According to DFT (LDA), In3GaSb4 (space group Pm) has a cell volume per atom of 32.2 Å3/atom.
At the SevenNet-l3i5 (machine-learned potential) level, CuFe2Se4 (space group Fd-3m) shows a softest optical mode frequency at q = 0 (negative if unstable) of -89.46 cm-1.
At the PBE+D3(BJ) level, In2Ga2AlSb5 (space group Imm2) (+3% biaxial strain in the (001) plane) shows a cell volume per atom of 32.6 Å3/atom.
At the PET-OMat-S (machine-learned potential) level, monoclinic Ti2SiGe (space group P2_1/m, no. 11) (under biaxial strain of -0.5% in the (001) plane) shows a cell volume per atom of 15.5 Å3/atom.
At the DFT-PBE level, monoclinic HfZr3C2N2 (space group Cm, no. 8) (under biaxial strain of -1.5% in the (100) plane) shows a cell volume per atom of 12.2 Å3/atom.
According to DFT-PBEsol, trigonal Lu2O2S (space group P-3m1, no. 164) (remark: without LO-TO splitting) has a highest Γ-point phonon frequency of 479 cm-1.
According to MACE-MPA-0 (machine-learned potential), Zr3Ag (space group Pm-3m) (-1.5% biaxial strain in the (001) plane) has a softest optical mode frequency at q = 0 (negative if unstable) of 96.37 cm-1.
According to PBE0@PBE, W2Mo2Se7Te (space group Pm) (+2% biaxial strain in the (001) plane) has a calculated minimum direct band gap of 2.119 eV.
At the PET-OMat-S (machine-learned potential) level, tetragonal Al2MnCo (space group P4/mmm, no. 123) shows a cell volume per atom of 12.3 Å3/atom.
According to HSE06@PBE, an atomically thin sheet of GeInSbSe4 (remark: doubtful) has an IP of 5.49 eV.
According to DFT-PBEsol, ZrTa7C8 (space group I4/mmm) has a cell volume per atom of 11.2 Å3/atom.
At the DFT-PBEsol level, rhombohedral Sc3InAlN5 (space group R3m, no. 160) ((0001)-plane biaxial strain: +3%, cell clamped out of plane) shows a mh* (harmonic average over directions) of 0.589 m_e and a mean biaxial stress (tension positive) of 14.09 GPa.
According to MACE-MPA-0 (machine-learned potential), orthorhombic In4AlP4As (space group Imm2, no. 44) has a softest optical mode frequency at q = 0 (negative if unstable) of 54.05 cm-1.
According to PW91, trigonal Hg2STe (space group P3m1, no. 156) (uniaxially strained by -1% along [0001]) has a cell volume per atom of 31.8 Å3/atom.
At the MACE-MPA-0 (machine-learned potential) level, tetragonal HfVO4 (space group I-4m2, no. 119) (starting from the F222 structure) shows a ΔE relative to I-4m2 of 0.00 meV/atom.
According to hybrid DFT (HSE06), ZrSSe (space group P3m1) has a calculated minimum direct band gap of 2.005 eV.
According to HSE06@PBE, vacancy-ordered double perovskite Cs2SnBr6 (space group Fm-3m, no. 225) has a calculated band-gap energy of 2.47 eV.
According to DFT-PBE, triclinic Cd2B2O5 (space group P-1, no. 2) has a ΔHf of -1.85 eV atom⁻¹.
According to MACE-MPA-0 (machine-learned potential), orthorhombic ZrPtSi2 (space group Pmn2_1, no. 31) (under biaxial strain of +3% in the (001) plane) has a strain energy of 19.66 meV/atom and a mean biaxial stress (tension positive) of 6.387 GPa.
According to DFT-PBE, Cs2Ni2Cl3I3 (space group Cm) (+1% uniaxial strain along [001]) has a maximum first-shell bond length around iodine of 2.774 angstrom and a mean strain normal to the load axis of -0.256 %.
According to HSE06@PBE, hexagonal CdS has a calculated minimum direct band gap of 1.997 eV. Experimentally, CdS (P63mc) has a band gap of 2.4 eV (bulk).
According to DFT-PBE, hexagonal Fe5Si3 (space group P6_3/mcm, no. 193) (under biaxial strain of -2% in the (0001) plane) has a DOS within ~0.4 eV of EF of 0.860 states/eV per atom, a near-EF spin polarization of -40.69 %, a maximum spin magnetic moment on a single atom of 1.775 μ_B, a strain energy of 11.50 meV/atom and a mean biaxial stress (tension positive) of -8.945 GPa. In the lab, unstrained Fe5Si3 (D8_8 (Mn5Si3 type), P63/mcm) shows an ordered moment of 1.55 μB (for Fe, 0 K, 6g site).
According to DFT-PBEsol, wurtzite AlAs (space group P63mc) (-2.4% uniaxial strain along [11-20]) has a cell volume per atom of 22.6 Å3/atom. Measurements on unstrained AlAs (F-43m) find a volume of 22.67 Å³/atom (diffraction).
According to DFT-PBEsol, monoclinic SnSiO4 (space group C2/m, no. 12) (under biaxial strain of +1% in the (100) plane) (remark: doubtful) has a mh* (harmonic average over directions) of 3.326 m_e.